According to PBEsol, cubic intermetallic Pd₃Au in Pm-3m, cubic (lattice fixed to that of Cu₃Au) has an average nearest-neighbor distance ⟨dNN⟩ of 2.626 Å and a ⟨dNN⟩ (Pd site, 12-fold coordination) of 2.626 Å.
According to GLLB-SC, trigonal Ge₂Y₂Te₅ in P-3m1, trigonal has an effective mass of electrons of 0.41 m_e.
At the PBEsol level, La2Au2GeIn in P3m1 (+1% uniaxial strain along [1-100]) shows an electronic DOS in a window of about ±0.2 eV centered on the Fermi energy of 0.716 states/eV per atom, an E(ε) − E(0) of 0.478 meV per atom and a longitudinal stress in uniaxial tension (+) or compression (−) of 0.563 GPa.
According to B3PW91, trigonal barium potassium sulfide (BaK₂S₂) in P-3m1, trigonal ([11-20] axis strained uniaxially by -0.5%) has a calculated energy band gap of 4.25 eV.
According to PBEsol, CrB-type strontium monosilicide has an electronic DOS in a window of about ±0.2 eV centered on the Fermi energy of 0.370 states/eV per atom and a mean Fermi velocity ⟨vF⟩ of 4.130 10⁵ m/s.
At the PBEsol level, orthorhombic hafnium tungsten oxide (HfWO₅) in Pmma, orthorhombic (at 2.5 gigapascals) shows a unit-cell parameter a of 7.333 Å, a lattice constant b of 3.810 Å, a unit-cell edge length c of 6.184 Å, a mass density of 8.503 g/cm^3, an average nearest-neighbor distance ⟨dNN⟩ of 1.910 Å and a shortest Hf nearest-neighbour distance of 1.945 Å.
At the GFN1-xTB (tight binding) level, rhombohedral bismuth telluride in R-3m, rhombohedral (-2% isotropic strain within the (0001) plane) shows a volume per atom of 29.9 Å3/atom. In experiments on unstrained Bi2Te3 (R-3m), the volume is 33.95 Å³/atom (diffraction).
According to r²SCAN, Y2Al3BN6 in Cm has a volume per atom of 12.0 Å3/atom.
At the PET-OMat-S (machine-learned potential) level, Nb₄C₃Si MAX phase shows an enthalpy of formation of -0.55 eV atom⁻¹.
At the LDA level, an atomically thin sheet of tungsten vanadium telluride (WVTe₄) (remark: doubtful) shows an electron work function of 5.00 eV.
According to r2SCAN+D3(BJ), tetragonal Ga₂AlPAs₂ in I-4m2, tetragonal (-1.2% isotropic strain within the (100) plane) has a calculated energy band gap of 1.60 eV.
At the PBE level, 4H-SiC in P63mc (+1.2% biaxial strain in the (0001) plane) shows a volume per atom of 10.7 Å3/atom. As measured, unstrained SiC (R3m) has a volume of 10.35 Å³/atom (diffraction).
At the PBEsol level, tetragonal silver copper sulfide in P4/nmm, tetragonal (at 8 gigapascals) shows a unit-cell parameter a of 3.807 Å, a unit-cell edge length c of 5.956 Å, a mass density of 7.828 g/cm^3, an average nearest-neighbor distance ⟨dNN⟩ of 2.428 Å, a shortest Ag nearest-neighbour distance of 2.501 Å and a longest Ag bond length in the first coordination shell of 2.766 Å. Experimentally, AgCuS (stromeyerite, Cmcm) at ambient pressure has a density of 6.194 g/cm³ (X-ray density).
According to r²SCAN, trigonal lanthanum manganese zirconium oxide (La₃Mn₅ZrO₁₄) in P321, trigonal has a magnetic moment of 0.87 Bohr magnetons per atom.
According to SevenNet-0 (machine-learned potential), YReRu2Si2 in Cmmm (+1% uniaxial strain along [100]) has an E(ε) − E(0) of 0.621 meV per atom and a longitudinal stress in uniaxial tension (+) or compression (−) of 1.208 GPa.
According to revPBE, orthorhombic intermetallic Fe₅Co₃Ni₂ in Cmmm, orthorhombic (remark: doubtful: it includes the strain energy of another functional's geometry) has an enthalpy of formation of -0.03 eV atom⁻¹.
At the r2SCAN+D3(BJ) level, orthorhombic AuSbPI in Pmc2₁, orthorhombic shows an electronic DOS in a window of about ±0.2 eV centered on the Fermi energy of 0.476 states/eV per atom.
According to r²SCAN, tetragonal intermetallic TaNb₂Co₃ in P4/mmm, tetragonal (spin-paired calculation) has an electronic DOS in a window of about ±0.4 eV centered on the Fermi energy of 1.004 states/eV per atom.
At the PBE level, ramsdellite manganese dioxide (-1.5% isotropic strain within the (001) plane) shows a unit-cell parameter a of 9.153 Å, a lattice constant b of 2.827 Å, a unit-cell edge length c of 4.699 Å, a mass density of 4.749 g/cm^3, an average nearest-neighbor distance ⟨dNN⟩ of 1.884 Å and a shortest O nearest-neighbour distance of 1.877 Å. As measured, MnO2 (Pnma) has a = 9.32, b = 2.85, c = 4.46 Å (diffraction, on the paper's own axes). As measured, unstrained MnO2 (ramsdellite, Pnma) has a density of 4.83 g/cm³ (measured specific gravity).
According to PET-OMat-S (machine-learned potential), cubic lithium manganese chloride (Li₆MnCl₈) in Fm-3m, cubic (remark: without LO-TO splitting) has a maximum zone-center phonon frequency (no LO-TO splitting) of 378 cm^-1.
According to LDA, monoclinic CrPdOSe in Pm, monoclinic ([001] axis strained uniaxially by +0.8%) has an electronic DOS in a window of about ±0.4 eV centered on the Fermi energy of 0.654 states/eV per atom, a highest spin magnetic moment among all atomic sites of 1.707 μ_B, an E(ε) − E(0) of 0.499 meV per atom and a longitudinal stress in uniaxial tension (+) or compression (−) of 1.656 GPa.
At the r²SCAN level, cubic intermetallic Nb₆PtAu in Pm-3, cubic shows a unit-cell parameter a of 5.191 Å, a mass density of 11.27 g/cm^3, an average nearest-neighbor distance ⟨dNN⟩ of 2.639 Å, a shortest Pt nearest-neighbour distance of 2.892 Å and a longest Pt bond length in the first coordination shell of 2.892 Å.
According to PBE+D3, defect chalcopyrite cadmium gallium selenide in I-4, tetragonal (+1.5% isotropic strain within the (110) plane) has an effective mass of electrons of 0.14 m_e. In experiments on unstrained CdGa2Se4 (I-4), the electron mass is 0.14 m_e (single crystal, 13 K, analysis of measured exciton spectra).
At the PBE level, trigonal yttrium gallium nitride (YGa₂N₃) in P-3m1, trigonal shows a mass density of 6.542 g/cm^3, an average nearest-neighbor distance ⟨dNN⟩ of 2.228 Å, a unit-cell parameter a of 3.219 Å, a unit-cell edge length c of 7.645 Å and a ⟨dNN⟩ (Ga site, 6-fold coordination) of 2.211 Å.
At the LAK level, orthorhombic molybdenum titanium niobium nitride (Mo₂TiNbN₄) in Pmmm, orthorhombic (remark: doubtful: it includes the strain energy of another functional's geometry) shows an enthalpy of formation of -0.74 eV atom⁻¹.
According to optB88-vdW, trigonal magnesium zinc oxide (Mg₂ZnO₃) in P-3m1, trigonal (-1% isotropic strain within the (11-20) plane) has an effective mass of electrons of 0.31 m_e.
At the PBE level, ZrSn3S8 in R-3m (remark: without LO-TO splitting) shows a maximum zone-center phonon frequency (no LO-TO splitting) of 316 cm^-1.
At the rev-vdW-DF2 level, rhombohedral cobalt nickel silicide (CoNi₄Si₁₀) in R-3m, rhombohedral ([0001] axis strained uniaxially by -1.5%) shows a calculated energy band gap of 0.00 eV.
According to PBE+D3, tetragonal cesium lithium zinc fluoride (CsLiZnF₄) in P4/mmm, tetragonal (at 2 gigapascals) has a hole conductivity effective mass (directional harmonic mean) of 1.504 m_e.
At the PBEsol level, tetragonal In₂NSb in P-4m2, tetragonal shows a c11 of 33.72 GPa, a c12 of 102.4 GPa, a c13 of 68.84 GPa, a c33 of 70.54 GPa and a c44 of 12.00 GPa.
At the PBEsol level, rhombohedral titanium(III) oxide in R-3c, rhombohedral (lattice fixed to that of In₂O₃) (remark: doubtful) shows an electronic DOS in a window of about ±0.2 eV centered on the Fermi energy of 0.172 states/eV per atom.
According to PBEsol, orthorhombic TiC₃O₈ in Cmmm, orthorhombic has a lowest zone-centre optic mode frequency (negative when imaginary) of -721.7 cm^-1.